Sc4Ir2Pt (No. 166) was studied in r2SCAN meta-GGA, where its ⟨q_Bader⟩(Sc) equals 1.57 e, its ⟨q_Bader⟩(Ir) equals -2.34 e and its ⟨q_Bader⟩(Pt) equals -1.61 e.

Ba2HfF8 (No. 8) was studied in r2SCAN meta-GGA, where its Hf quadrupolar coupling constant C_Q (absolute value) equals 2410 MHz and its highest nuclear quadrupole resonance frequency of hafnium equals 512 MHz.

Lu6Cu23 (No. 225) was studied in r2SCAN meta-GGA, where its intensity reflection coefficient at 450 nm equals 57 %, its intensity reflection coefficient at 550 nm equals 62 %, its intensity reflection coefficient at 633 nm equals 65 % and its intensity reflection coefficient at 650 nm equals 68 %.

Within r2SCAN meta-GGA, Zn2Ge3O8 (No. 212) is found to have a per-atom electron population of the occupied Zn(3d) states of 9.9, a centre of gravity of the occupied Zn 3d states with respect to the top of the valence band of -3.86 eV, a per-atom electron population of the occupied Ge(4s) states of 0.6, a centre of gravity of the occupied Ge 4s states with respect to the top of the valence band of -7.49 eV, a per-atom electron population of the occupied Ge(4p) states of 0.9 and a centre of gravity of the occupied Ge 4p states with respect to the top of the valence band of -4.35 eV.

As measured, Ag2S (P21/c) has a volume of 18.90 Å³/atom (diffraction). silver(I) sulfide (No. 19) was studied in r2SCAN meta-GGA, where its cell volume per atom equals 18.3 A^3/atom.

Within r2SCAN+rVV10, Ba2LaGaS5 (No. 2) is found to have an elastic tensor component C45 of -1.2 GPa, an elastic tensor component C46 of -2.0 GPa and an elastic tensor component C56 of 1.3 GPa.

Within r2SCAN meta-GGA, Ba2ScZrO6 (No. 225) is found to have a magnetic moment at the O site of 0.17 μ_B.

Within r2SCAN meta-GGA, Ni21Sb2P6 (No. 225) is found to have a shortest Ni–P distance of 2.15 Å, a shortest Ni–Ni distance of 2.37 Å and a shortest Ni–Sb distance of 2.53 Å.

CoRhPt6 (No. 123) was studied in r2SCAN meta-GGA, where its intensity reflection coefficient at 450 nm equals 70 %, its intensity reflection coefficient at 550 nm equals 71 %, its intensity reflection coefficient at 633 nm equals 73 % and its intensity reflection coefficient at 650 nm equals 73 %.

Within r2SCAN meta-GGA, Pd2Ag5Au2 (No. 2) is found to have a shortest Ag–Ag distance of 2.85 Å and a shortest Pd–Au distance of 2.85 Å.

Within r2SCAN meta-GGA, Pt2Cu3 (No. 12) is found to have an elastic tensor component C11 of 275 GPa, an elastic tensor component C12 of 187 GPa, an elastic tensor component C13 of 144 GPa, an elastic tensor component C22 of 247 GPa, an elastic tensor component C23 of 178 GPa and an elastic tensor component C33 of 289 GPa.

Within r2SCAN meta-GGA, ScZr6N8 (No. 225) is found to have a ⟨q_Bader⟩(Sc) of 1.83 e, a ⟨q_Bader⟩(Zr) of 2.16 e and a ⟨q_Bader⟩(N) of -1.85 e.